First-principles data

* A-La₂O₃: PBE mean atomic volume 16.8 Å³/atom; vs lab value: La2O3 (Ia-3): volume = 18.62 Å³/atom (diffraction)
* hexagonal Ta₂NbN₃ in No. 189: PET-OMAD-S (machine-learned potential) mean atomic volume 11.3 Å³/atom